Computed values

Crystal  Symmetry  System  Theory  Remark  Result  experiment
orthorhombic CoB  Pnma, No. 62  (001)-oriented surface, 5.9 Å slab  PBE  -  electronic DOS in a window of about ±0.2 eV centered on the Fermi energy 0.896 states/eV per atom  -
H2CoO2  C2/m  Fe substituting for Co, 1 in 10  HSE06  -  calculated largest E$_{g}$ near the Fermi energy 2.646 eV; calculated E$_{gap}$ (HOMO-LUMO) 2.646 eV; cell spin magnetic moment 1 μB; largest local spin magnetic moment μ$_{spin}$ 3.511 μB  -
pyrite-type PdAs$_{2}$  -  tin-on-arsenic substitution, on 1 of 16 sublattice sites  PBE  -  electronic DOS in a window of about ±0.4 eV centered on the Fermi energy 0.335 states/eV per atom  -
Zr3Ti2C5  C2/m  neutral C vacancy (site 1 of 3), 30-atom cell  PBE  -  mean outward NN displacement Δr around the defect 0.108 Å; maximum atomic displacement in the host lattice 0.183 Å  -
rhombohedral GaAlO$_{3}$  R3c, No. 161  (11$\bar{2}$0)-oriented surface, 9.8 Å slab  PBEsol  -  surface energy 1.8 J/m2  -
Cd2Zn2S3Te  Pmm2  -  PBE  -  lattice constant a 4.115 Å; unit-cell parameter b 4.165 Å; c-axis lattice parameter 11.77 Å; crystal density 4.768 g/cm^3; avg. NN distance r$_{NN}$ 2.476 Å; Te–neighbour distance averaged over the 4 closest atoms 2.714 Å  -
SrCuSb  P63/mmc  -  PBEsol  -  formation energy per atom -0.7 eV/atom  -
monoclinic MgHfTiO$_{5}$  C2/m, No. 12  (001)-oriented surface, 10.1 Å slab  r2SCAN  -  ionization energy 5.9 eV  -
monoclinic MgCd$_{3}$Se$_{2}$Te$_{2}$  Pm, No. 6  neutral selenium vacancy (next to 4 Cd), 32-atom supercell, referenced to the pure elements  r2SCAN  doubtful: it includes the strain energy of another functional's geometry  formation energy E$_{f}$ 2.9 eV  -
orthorhombic GaN  Cmc2$_{1}$, No. 36  carbon-on-nitrogen substitution, 12.5% C doping, -1.5% biaxial strain in the (11$\bar{2}$0) plane  PBEsol  -  lattice constant a 3.244 Å; unit-cell parameter b 5.430 Å; c-axis lattice parameter 5.108 Å; average distance from the impurity site to the 4 nearest atoms 1.943 Å; atomic volume change ΔΩ/Ω$_{0}$ 0.894 %  -
TaNbO5  Pmc21  -  HSE06@PBE  -  calculated largest E$_{g}$ near the Fermi energy 4.581 eV; calculated E$_{gap}$ (HOMO-LUMO) 4.581 eV  -
Ti12AlIn3N4  Im-3m  -  PBE  -  electronic DOS in a window of about ±0.4 eV centered on the Fermi energy 1.025 states/eV per atom  -
tetragonal PdSi  P4/nmm, No. 129  -  SCAN  doubtful: it includes the strain energy of another functional's geometry  formation energy per atom -0.5 eV/atom  PdSi (Pnma): formation enthalpy -57.8 kJ/mol, or -0.3 eV/atom
orthorhombic TaW$_{2}$N$_{3}$  Amm2, No. 38  carbon-on-nitrogen substitution (next to 6 W), biaxially strained by -1.5% in (100) (hexagonal {0001}), doped with 16.7% carbon  PBE  -  electronic DOS in a window of about ±0.4 eV centered on the Fermi energy 0.339 states/eV per atom  -
orthorhombic Ru$_{2}$CoAl$_{3}$  Cmmm, No. 65  (100)-oriented surface, 6.2 Å slab  r2SCAN  -  surface energy 2.5 J/m2  -
orthorhombic ordered W$_{0.5}$Mo$_{0.5}$Te$_{2}$  Pmn2$_{1}$, No. 31  2D sheet, layer count 4  optB88-vdW  -  work function 4.7 eV  -
hexagonal ordered Si$_{0.5}$Sn$_{0.5}$  P6$_{3}$mc, No. 186  -  PET-OMAD-S (machine-learned potential)  -  atomic volume 27 A^3/atom  -
monoclinic CoAl$_{7}$  P2/m, No. 10  -  MEAM (force field)  -  VRH shear modulus G 38.37 GPa; Hill Young's modulus E$_{H}$ 101.5 GPa; Poisson's ratio (Hill) 0.322; speed of sound (longitudinal, polycrystalline) 6.599 km s⁻¹; polycrystalline transverse sound velocity 3.379 km s⁻¹; Debye characteristic temperature from elastic data 453.9 K  -
4H-Ag  -  (0001)-oriented surface, 12.1 Å slab  WC  doubtful: it includes the strain energy of another functional's geometry  surface energy 1.0 J/m2  Ag (Fm-3m): mean surface energy 1.14 J/m²
monoclinic In$_{2}$Ga$_{2}$AlAs$_{5}$  Cm, No. 8  (010)-oriented surface, 8.2 Å slab  PBEsol  -  ionization energy 5.1 eV  -
cubic ZnS  -  (110)-oriented surface, 5.7 Å slab  PBE+D3(BJ)  -  ionization energy 6.0 eV  ionisation energy 7.5 eV ((110) face, photoemission)
TiSn$_{2}$S$_{3}$Se$_{3}$  -  2D sheet  SevenNet-l3i5 (machine-learned potential)  -  formation energy per atom -0.6 eV/atom  -
trigonal ZrAsBr  P3m1, No. 156  2D sheet, layer number N = 1  LDA  doubtful  hole effective mass (harmonic mean over directions) 0.685 m_0  -
orthorhombic Pt$_{2}$Pd$_{3}$  Immm, No. 71  (001)-oriented surface, 13.9 Å slab  PBE  -  avg. NN distance r$_{NN}$ 2.745 Å; film thickness measured between the outermost atomic centers 12.38 Å; shortest nearest-neighbor distance 2.720 Å  -